Computed values

Experiment gives bulk AgInTe2 (I-42d) a band gap of 0.96 eV. PW91 predicts that the (11-20) surface of AgInTe2 (space group R3m) (4.6 Å film) has a calculated bandgap of 1.6 eV.
MACE-MPA-0 (machine-learned potential) predicts that neutral Sc on the Al site (Sc(Al)) in ordered Sc0.5Al0.5N (space group P4/mmm) (32-atom supercell, elemental reference states) has a ΔE_f of -2.3 eV.
DFT-r2SCAN gives GeSi2N4 (space group Imma) an a-axis length of 5.577 Å, a b lattice parameter of 5.595 Å and a unit-cell edge length c of 7.900 Å.
DFT-PBEsol gives Ti at the Zr position (Ti(Zr)) in BeZrB (space group P-6m2) (sublattice concentration 1/8) a ΔE_sub of 0.4 eV.
DFT-PBEsol gives the (0 0 1) surface plane of B1 scandium monoantimonide (t_film = 8.8 Å) (remark: doubtful: it includes the strain energy of another functional's geometry) a specific surface energy of 0.7 J/m^2.
DFT-HSE06 gives the (100) surface of InGa2Sb3 (space group Imm2) (4.4 Å film) an ionization potential (IP) of 5.2 eV.
DFT-PBEsol gives CoNiTi2O6 (space group R3) (remark: not the ground state) an atomic volume of 10 A^3/atom.
SevenNet-0 (machine-learned potential) gives the (1 1 0) surface plane of CsCl-type MnPd (t_film = 13.0 Å) (remark: not the ground state) a specific surface energy of 1.1 J/m^2.
rev-vdW-DF2 predicts that Hf3Zr2TiC3N3 (space group P31m) (remark: doubtful: it includes the strain energy of another functional's geometry) has a mixing energy relative to HfZrCN and HfTiCN in the P3m1 structure of 12.39 meV/atom.
DFT-PBEsol predicts that a neutral Al vacancy (V(Al)) in In2AlP3 (space group P3m1) (24-site supercell) has a mean radial shift ⟨Δr⟩ of the defect's first neighbours (negative if inward) of -0.134 Å and a largest displacement magnitude among host-lattice atoms of 0.469 Å.
r2SCAN+D4 gives a neutral Al vacancy (V(Al)) (site 2 of 2) in ordered In0.5AlGa0.5O3 (space group R3) (40-site supercell) a calculated widest gap in the density of states around E_F of 2.977 eV and a calculated energy of the lowest unoccupied state relative to the highest occupied state of 0.225 eV.
PET-OMat-S (machine-learned potential) predicts that the (010) surface of HfPtSi (space group Pnma) (7.7 Å film) has a specific surface energy of 2.1 J/m^2.